Simulation summary

Within PBE, Mg1 Pb1 S1 Se1 in No. 25 is found to have a crystallographic density Dx of 5.357 g cm⁻³, a ⟨dNN⟩ of 2.671 Å, a lattice constant a of 4.229 Å, a cell length b of 5.652 Å, a c lattice constant of 4.442 Å and a mean distance between the magnesium site and the 2 closest atoms of 2.471 Å. AuCu3-type YPd3 was studied in PBEsol, where its crystallographic density Dx equals 10.16 g cm⁻³, its ⟨dNN⟩ equals 2.868 Å, its lattice constant a equals 4.056 Å and its mean distance between the palladium site and the 12 closest atoms equals 2.868 Å. In the lab, it shows a = 4.073 Å (diffraction). Bi1 Ce1 Cl2 Se2 in No. 99 was studied in PBE+D3(BJ), where its crystallographic density Dx equals 6.559 g cm⁻³, its ⟨dNN⟩ equals 2.822 Å, its lattice constant a equals 4.312 Å, its c lattice constant equals 7.870 Å and its mean distance between the cerium site and the 9 closest atoms equals 3.002 Å. Within PBEsol, P2 S3 Zr3 in No. 189 is found to have a crystallographic density Dx of 4.670 g cm⁻³, a ⟨dNN⟩ of 2.556 Å, a lattice constant a of 7.069 Å, a c lattice constant of 3.548 Å and a mean distance between the zirconium site and the 7 closest atoms of 2.660 Å. Au5Cl4Br in I4/mmm was studied in PBEsol, where its crystallographic density Dx equals 9.033 g cm⁻³, its ⟨dNN⟩ equals 2.433 Å, its lattice constant a equals 4.248 Å, its c lattice constant equals 24.58 Å and its mean distance between the gold site and the 6 closest atoms equals 2.823 Å. Within PBE, antifluorite Li2Se in Fm-3m (+0.5% biaxial strain in the (110) plane) is found to have a crystallographic density Dx of 2.826 g cm⁻³, a ⟨dNN⟩ of 2.602 Å, a shortest center-to-vertex distance in the Se coordination polyhedron of 2.602 Å, a maximum first-shell bond length around selenium of 2.612 Å and an out-of-plane strain ε⊥ for the (110) orientation of -0.227 %. Experimentally, unstrained Li2Se (fluorite, Fm-3m) has a density of 2.83 g/cm³ (X-ray). Within PBE, As3 B4 Sb1 in No. 215 is found to have a crystallographic density Dx of 5.377 g cm⁻³, a ⟨dNN⟩ of 2.125 Å, a lattice constant a of 4.938 Å and a mean distance between the arsenic site and the 4 closest atoms of 2.112 Å. Cd2 Hg2 O3 Te1 in No. 123 was studied in PBEsol, where its crystallographic density Dx equals 9.211 g cm⁻³, its ⟨dNN⟩ equals 2.261 Å, its lattice constant a equals 3.833 Å and its mean distance between the tellurium site and the 6 closest atoms equals 2.752 Å.